crystal	symmetry	system	expt.	method	remark	result
CoAl5	P2/m	neutral Co vacancy, under +2% of biaxial strain in the (001) plane ({111} on the underlying cubic axes), 24-atom cell, Co-rich	-	SevenNet-l3i5 (machine-learned potential)	-	formation energy 0.80 eV
HfTeS	-	sheet	-	PBEsol	-	electron affinity 4.93 eV
Fe2CoNi	I-4m2	-	-	MEAM (force field)	-	lowest optical phonon at the zone centre (negative if imaginary) 203.8 cm⁻¹
ScNbSiGe	Pmc21	-	-	PBEsol	-	formation energy -0.70 eV/atom
(0 1 0) monoclinic La3LuO6 surface	Cm	3.8 Å thick layer	-	PBE	-	electron affinity 1.35 eV
rhombohedral PdCoOS	R3m	N substitutional on O, substituted fraction x = 1/7	-	LAK	-	density of states within about 0.4 eV of the Fermi level 0.360 states/eV per atom
InGaSe2	P4/mmm	neutral Ga-on-In antisite, 32-atom cell, from the pure elements	-	MACE-MPA-0 (machine-learned potential)	-	formation energy 0.06 eV
trigonal Zr2Sn3S5Se5	P3m1	-	-	PET-OMat-S+D3(BJ) (machine-learned potential)	-	volume 23.9 Å³/atom
(1 0 0) tetragonal SnBi surface	I-4m2	9.3 Å thick layer	-	PET-OMAD-S (machine-learned potential)	-	surface energy 0.36 J/m2
orthorhombic AlGaPAs	I212121	-	-	GFN1-xTB (tight binding)	-	volume 22.2 Å³/atom
rhombohedral Mg2Al3InS8	R-3m	-	-	RPBE	-	energy of mixing from MgIn2S4 and MgAl2S4 in the Fd-3m structure 14.15 meV/atom
(11-20) rhombohedral InAlO3 surface	R3m	6.6 Å thick layer	-	PBE	-	mean distance to the nearest neighbour 1.892 Å; distance between the film's outermost nuclei 6.374 Å; shortest distance between two atoms 1.730 Å
CrB-type ZrNi	-	-	-	PBE	-	density of states within about 0.2 eV of the Fermi level 0.721 states/eV per atom; mean Fermi velocity 3.025 10⁵ m/s
(1 0 0) orthorhombic Hf2CSi surface	Imm2	4.6 Å thick layer	-	PBEsol	-	surface energy 2.06 J/m2
trigonal CdHgZn2S4	P3m1	-	-	PBE	-	hole mass (harmonic mean over directions) 0.353 m_e
(0 1 0) monoclinic NaLi2Sc3N3Cl3 surface	Cm	15.0 Å thick layer	-	PBEsol	-	mean distance to the nearest neighbour 2.186 Å; distance between the film's outermost nuclei 15.97 Å; shortest distance between two atoms 1.863 Å
Sn2GeSeTe2	P3m1	neutral Sn vacancy (next to 6 Te), 24-atom cell	-	r2SCAN	-	mean outward shift of the defect site's first shell of neighbours -0.036 Å; largest shift of a host atom 0.390 Å
triclinic Ti2TaVO8	P1	-	-	r2SCAN	-	magnetic moment 0.17 μB/atom
(0 0 1) orthorhombic Ta2NbGe6 surface	C222	6.8 Å thick layer	-	PBEsol	-	theoretical band gap 0.00 eV
hexagonal NbW2MoSe8	P-6m2	-	-	vdW-DF2	-	density of states within about 0.4 eV of the Fermi level 0.234 states/eV per atom
trigonal ordered Si0.5Ge0.5	P3m1	neutral interstitial Ge, +1.5% equibiaxial strain in (0001) ∥ cubic {111}, supercell size: 24 atoms, μ at the Ge-rich limit	-	LDA	doubtful: it includes the strain energy of another functional's geometry	formation energy 3.02 eV
cubic Hg3SI	Pm-3m	-	-	PBEsol	doubtful	density of states within about 0.4 eV of the Fermi level 0.344 states/eV per atom
(1 0 0) orthorhombic In2AlP2As surface	Imm2	8.3 Å thick layer	-	HSE06	doubtful: the k-points may have missed a band edge, or a crossing of bands	theoretical band gap 2.22 eV
orthorhombic MgAl2	Cmmm	-	-	r2SCAN	-	density of states within about 0.4 eV of the Fermi level 0.387 states/eV per atom
(1 1 0) fcc aluminium surface	-	5.7 Å thick layer	work function 4.3 eV (fcc, (110) face, ultraviolet photoemission)	PBEsol	-	work function 4.21 eV
(1 1 0) Heusler MnRh2Sn surface	-	4.4 Å thick layer	-	LDA	-	magnetic moment 1.09 μB/atom
Zr8N8Cl6IBr	-	sheet	-	r2SCAN+D3(BJ)-ATM	-	electron effective mass 0.36 m_e
(1 1 0) zinc-blende ZnSe surface	F-43m	10.1 Å thick layer	ZnSe (F-43m): band gap 2.7 eV (p-type)	PBE	-	theoretical smallest direct gap 1.727 eV
(0 1 0) orthorhombic NbMo surface	Cmmm	6.9 Å thick layer	-	PBE	-	surface energy 2.58 J/m2
cubic IrPd3	Pm-3m	-	-	MACE-MPA-0 (machine-learned potential)	-	shear modulus (Hill average) 78.61 GPa; Young's modulus (Hill average) 208.9 GPa; highest zone-centre vibration of the computed cell 199.7 cm⁻¹; energy of mixing from Pd and Ir in the Fm-3m structure 150.3 meV/atom; Poisson's ratio (Hill average) 0.328; longitudinal speed of sound in a polycrystal 4.654 km/s
rhombohedral Hf5Al2C3	R-3m	-	-	rVV10	-	density of states within about 0.4 eV of the Fermi level 0.283 states/eV per atom
monoclinic Na3AsS2Se2	P21	-	-	revTPSS	-	hole mass (harmonic mean over directions) 0.849 m_e